DFT results

## YRuBi [F-43m]
PBE results
density: 8.972 g/cm³
mean distance to the nearest neighbour: 2.884 Å
lattice constant a: 6.660 Å
mean distance from the Ru site to its 8 nearest neighbours: 2.884 Å

## ScBAl₂N₄ [P4̄2m, #111]
PBEsol results
density: 3.422 g/cm³
mean distance to the nearest neighbour: 1.768 Å
lattice constant a: 4.393 Å
lattice constant c: 4.168 Å
mean distance from the B site to its 4 nearest neighbours: 1.657 Å

## Si₃Ge₅ [P3m1, #156]
PBE results
density: 4.129 g/cm³
mean distance to the nearest neighbour: 2.432 Å
lattice constant a: 3.985 Å
lattice constant c: 13.09 Å
mean distance from the Si site to its 4 nearest neighbours: 2.427 Å

## Mg₄PbP₂Bi₂ [P4/mmm, #123]
r2SCAN results
density: 5.242 g/cm³
mean distance to the nearest neighbour: 2.699 Å
lattice constant a: 4.596 Å
lattice constant c: 11.76 Å
mean distance from the Bi site to its first shell of neighbours: 3.072 Å

## PbCdSe₂ [P6̄m2, #187]
r²SCAN+rVV10 results
density: 5.741 g/cm³
mean distance to the nearest neighbour: 2.695 Å
lattice constant a: 4.285 Å
lattice constant c: 17.37 Å
mean distance from the Cd site to its 3 nearest neighbours: 2.549 Å

## InAlSn₄C₂ [P6̄m2, #187]
PBEsol results
density: 6.869 g/cm³
mean distance to the nearest neighbour: 2.573 Å
lattice constant a: 3.389 Å
lattice constant c: 15.57 Å
mean distance from the C site to its 6 nearest neighbours: 2.390 Å

## HfWN2 [P-6m2]
PBEsol results
density: 15.00 g/cm³
mean distance to the nearest neighbour: 2.190 Å
lattice constant a: 2.920 Å
lattice constant c: 5.852 Å
mean distance from the W site to its 6 nearest neighbours: 2.146 Å

## ScY₂AlO₆ [R3, #146]
PBEsol results
density: 4.796 g/cm³
mean distance to the nearest neighbour: 2.013 Å
lattice constant a: 5.379 Å
lattice constant c: 14.33 Å
mean distance from the Y site to its 6 nearest neighbours: 2.271 Å

## cubic K₃Bi
r2SCAN results
density: 3.398 g/cm³
mean distance to the nearest neighbour: 3.727 Å
lattice constant a: 8.608 Å
mean distance from the K site to its 8 nearest neighbours: 3.727 Å
experiment: a = 8.805 Å (HT, BiF3 type, phase stable above 673 K); K3Bi (hexagonal, P63/mmc): density = 2.98 g/cm³ (calculated density)

## MgCoO₂ [Pmn2₁, #31]
PBEsol results
remark: not the ground state
density: 3.965 g/cm³
mean distance to the nearest neighbour: 1.928 Å
lattice constant a: 3.239 Å
lattice constant b: 5.476 Å
lattice constant c: 5.441 Å
mean distance from the Co site to its 4 nearest neighbours: 1.958 Å

## GeSb₂Se₄ [I4̄m2, #119]
PBEsol results
density: 5.928 g/cm³
mean distance to the nearest neighbour: 2.787 Å
lattice constant a: 5.641 Å
lattice constant c: 11.13 Å
mean distance from the Se site to its first shell of neighbours: 2.814 Å

## CuAlC2O6 [R-3]
PBE results
density: 3.683 g/cm³
mean distance to the nearest neighbour: 1.462 Å
lattice constant a: 4.629 Å
lattice constant c: 15.35 Å
mean distance from the Al site to its 6 nearest neighbours: 1.923 Å

## B2 VRu [Pm-3m]
PBE results
density: 9.270 g/cm³
mean distance to the nearest neighbour: 2.605 Å
lattice constant a: 3.008 Å
mean distance from the Ru site to its 8 nearest neighbours: 2.605 Å
experiment: a = 3.003 Å (polycrystal, X-ray diffraction)

## Sc₃PbC [Pm3̄m, #221], +0.75% biaxial strain in the (001) plane
PBE results
density: 6.125 g/cm³
mean distance to the nearest neighbour: 2.475 Å
shortest distance from Sc to its first shell of neighbours: 2.273 Å
longest distance from Sc to its first shell of neighbours: 2.297 Å
strain normal to the (001) plane: -0.293 %

## BiTe [P3̄m1, #164]
rVV10 results
density: 7.695 g/cm³
mean distance to the nearest neighbour: 3.156 Å
lattice constant a: 4.524 Å
lattice constant c: 24.58 Å
mean distance from the Bi site to its first shell of neighbours: 3.201 Å
experiment: density = 8.16 g/cm³ (tsumoite, natural mineral, directly measured), a = 6.47 Å (298 K)

## rock-salt LaP [Fm-3m], -1.2% biaxial strain in the (001) plane
PBE results
density: 5.190 g/cm³
mean distance to the nearest neighbour: 2.990 Å
shortest distance from P to its first shell of neighbours: 2.990 Å
longest distance from P to its first shell of neighbours: 3.039 Å
strain normal to the (001) plane: 0.413 %
experiment: unstrained LaP (Fm-3m): density = 5.157 g/cm³ (X-ray)

## BiAlSb₂ [P4̄m2, #115]
PBEsol results
density: 5.624 g/cm³
mean distance to the nearest neighbour: 2.769 Å
lattice constant a: 4.516 Å
lattice constant c: 6.941 Å
mean distance from the Bi site to its 4 nearest neighbours: 3.033 Å

## CoNi6Al [P4/mmm]
PBE results
density: 8.160 g/cm³
mean distance to the nearest neighbour: 2.480 Å
lattice constant a: 5.004 Å
lattice constant c: 3.561 Å
mean distance from the Co site to its 12 nearest neighbours: 2.494 Å

## NbHg6 [Fm-3m]
PBEsol results
density: 13.68 g/cm³
mean distance to the nearest neighbour: 3.030 Å
lattice constant a: 8.571 Å
mean distance from the Nb site to its 12 nearest neighbours: 3.030 Å

## paratellurite (TeO₂)
PBEsol results
density: 6.127 g/cm³
lattice constant a: 4.820 Å
lattice constant c: 7.446 Å
experiment: density = 6.018 g/cm³ (tetragonal, 298 K, X-ray density), a = 4.81, c = 7.613 Å (paratellurite, tetragonal)

## Pt8PI [P-4]
PBE results
density: 16.91 g/cm³
mean distance to the nearest neighbour: 2.437 Å
lattice constant a: 5.361 Å
lattice constant c: 5.872 Å
mean distance from the Pt site to its first shell of neighbours: 2.414 Å

## rock-salt YAs [Fm3̄m, #225]
PBEsol results
density: 5.722 g/cm³
mean distance to the nearest neighbour: 2.875 Å
lattice constant a: 5.751 Å
mean distance from the Y site to its 6 nearest neighbours: 2.875 Å
experiment: density = 5.59 g/cm³ (298 K), a = 5.786 Å (NaCl type)

## Hf₃Nb₃CN₅ [P3m1, #156]
PBE results
density: 10.94 g/cm³
mean distance to the nearest neighbour: 2.229 Å
lattice constant a: 3.181 Å
lattice constant c: 15.53 Å
mean distance from the Nb site to its 6 nearest neighbours: 2.243 Å

## HfWO5 [Pm]
PBEsol results
density: 7.711 g/cm³
mean distance to the nearest neighbour: 1.895 Å
lattice constant a: 3.875 Å
lattice constant b: 3.795 Å
lattice constant c: 6.558 Å
β of the conventional cell: 98.99 °

## Li₄TiS₃O [Cmc2₁, #36]
PBE results
density: 2.058 g/cm³
mean distance to the nearest neighbour: 2.095 Å
lattice constant a: 9.665 Å
lattice constant b: 8.840 Å
lattice constant c: 7.095 Å
mean distance from the Ti site to its first shell of neighbours: 1.825 Å

## AlN [Fm3̄m, #225]
PBEsol results
density: 4.103 g/cm³
mean distance to the nearest neighbour: 2.024 Å
lattice constant a: 4.049 Å
mean distance from the Al site to its 6 nearest neighbours: 2.024 Å
experiment: a = 4.04 Å (rocksalt); AlN (P63mc): density = 3.255 g/cm³

## SnGe3Se4 [Pm]
rev-vdW-DF2 results
density: 5.519 g/cm³
mean distance to the nearest neighbour: 2.614 Å
lattice constant a: 4.415 Å
lattice constant b: 3.964 Å
lattice constant c: 11.22 Å
β of the conventional cell: 90.44 °

## Mn [I4/mmm, #139]
PBE results
density: 7.948 g/cm³
mean distance to the nearest neighbour: 2.511 Å
lattice constant a: 2.578 Å
lattice constant c: 3.454 Å
mean distance from the Mn site to its 12 nearest neighbours: 2.533 Å
experiment: Mn (bcc): density = 7.44 g/cm³ (293 K); Mn (body-centered tetragonal, I4/mmm): a = 3.023, c = 2.92 Å (film, pseudomorphic on V(001), up to 15 A thick)

## HfZrCr₂N₄ [Pmm2, #25]
PBEsol results
density: 8.957 g/cm³
mean distance to the nearest neighbour: 2.119 Å
lattice constant a: 2.990 Å
lattice constant b: 5.144 Å
lattice constant c: 5.180 Å
mean distance from the Cr site to its 6 nearest neighbours: 2.097 Å

## L10 FePd [P4/mmm, #123], spins alternating (100) planes
PBEsol results
density: 10.16 g/cm³
mean distance to the nearest neighbour: 2.637 Å

## BaHg₂SnSe₄ [I222, #23]
PBE results
density: 6.543 g/cm³
mean distance to the nearest neighbour: 2.737 Å
lattice constant a: 6.994 Å
lattice constant b: 8.391 Å
lattice constant c: 8.416 Å
mean distance from the Hg site to its 2 nearest neighbours: 2.777 Å

## CoAl₂B₆ [R3̄m, #166]
PBE results
density: 3.955 g/cm³
mean distance to the nearest neighbour: 1.929 Å
lattice constant a: 5.178 Å
lattice constant c: 9.643 Å
mean distance from the Co site to its 12 nearest neighbours: 2.357 Å